Calculated properties

In the lab, CdS (P63mc) shows a Young's modulus of 45 GPa and a Poisson's ratio of 0.364 (isotropic average of measured elastic constants). In the lab, CdS (hexagonal, P63mc) shows a shear modulus of 15 GPa (polycrystal, 293 K). Calculations on zinc-blende cadmium sulphide with PET-OMAD-S (machine-learned potential) yield a modulus of rigidity (Hill average) of 16.67 GPa, an isotropic Young's modulus in the Voigt–Reuss–Hill (VRH) scheme of 45.79 GPa, a C11 of 72.41 GPa, a C12 of 53.96 GPa, a C44 of 24.77 GPa and a Poisson's ratio (Hill) of 0.373.

Experimentally, ZnS (P63mc) has a shear modulus of 33.3 GPa (single crystal), a Young's modulus of 87.3 GPa (single crystal), a C11 of 124 GPa (wurtzite (2H), single crystal, 298 K), a C12 of 66.3 GPa and a C13 of 50.9 GPa. With DFT (PBEsol), we obtain for wurtzite zinc sulphide a modulus of rigidity (Hill average) of 34.02 GPa, an isotropic Young's modulus in the Voigt–Reuss–Hill (VRH) scheme of 89.22 GPa, a C11 of 126.6 GPa, a C12 of 60.00 GPa and a C13 of 46.60 GPa.

As measured, InAs (F-43m) has a Young's modulus of 76 GPa (polycrystal). As measured, InAs (zincblende, F-43m) has a shear modulus of 31.4 GPa (isotropic polycrystal average). With DFT (LDA), we obtain for wurtzite indium arsenide (remark: doubtful) a modulus of rigidity (Hill average) of 26.47 GPa, an isotropic Young's modulus in the Voigt–Reuss–Hill (VRH) scheme of 69.40 GPa, a C11 of 98.56 GPa, a C12 of 49.29 GPa, a C13 of 33.95 GPa and a C33 of 119.4 GPa.

Calculations on AlIn2GaO6 (space group R3) with SevenNet-0 (machine-learned potential) yield a modulus of rigidity (Hill average) of 68.42 GPa, an isotropic Young's modulus in the Voigt–Reuss–Hill (VRH) scheme of 181.7 GPa, a C11 of 299.8 GPa, a C12 of 157.0 GPa, a C13 of 112.4 GPa and a C33 of 241.6 GPa.

Measurements on BP (F-43m) find a shear modulus of 136 GPa and a Young's modulus of 324 GPa. With rev-vdW-DF2, we obtain for boron phosphide (space group P-6m2, No. 187) a modulus of rigidity (Hill average) of 47.15 GPa, an isotropic Young's modulus in the Voigt–Reuss–Hill (VRH) scheme of 116.0 GPa, a C11 of 403.6 GPa, a C12 of 110.9 GPa and a C13 of -1.02 GPa.

With GFN1-xTB (tight binding), we obtain for ordered Ga0.2Al0.8P (space group Imm2, No. 44) a modulus of rigidity (Hill average) of 37.30 GPa, an isotropic Young's modulus in the Voigt–Reuss–Hill (VRH) scheme of 94.31 GPa, a Poisson's ratio (Hill) of 0.264, an empirically predicted hardness H_V of 5.633 GPa, an aggregate compressional wave velocity V_P of 6.751 km s⁻¹ and an aggregate shear-wave velocity V_S of 3.822 km s⁻¹.

With PET-OMat-S (machine-learned potential), we obtain for the hafnium titanium niobium nitride Hf2Ti2NbN5 (space group I4mm, No. 107) a modulus of rigidity (Hill average) of 126.5 GPa, an isotropic Young's modulus in the Voigt–Reuss–Hill (VRH) scheme of 326.8 GPa, a C11 of 456.9 GPa, a C12 of 210.3 GPa, a C13 of 142.3 GPa and a C33 of 451.4 GPa.

With DFT (PBE), we obtain for HgO (space group F-43m) a modulus of rigidity (Hill average) of 5.24 GPa, an isotropic Young's modulus in the Voigt–Reuss–Hill (VRH) scheme of 15.39 GPa, a C11 of 84.66 GPa, a C12 of 78.55 GPa, a C44 of 7.53 GPa and a Poisson's ratio (Hill) of 0.468.